Calculated properties

GaNbMn2 (space group P4/mmm) | DFT-r2SCAN | heat of formation: -0.13 eV/atom
SrO (space group P63/mmc) | DFT-r2SCAN | heat of formation: -2.89 eV/atom [observed: SrO (Fm-3m): formation enthalpy -592 kJ/mol (298 K, Kubaschewski thermochemical tables)]
Li4RaN2 (space group I41/amd) | DFT-r2SCAN | heat of formation: -0.42 eV/atom
Fe2LaC2 (space group Fddd) | DFT-r2SCAN | heat of formation: -0.04 eV/atom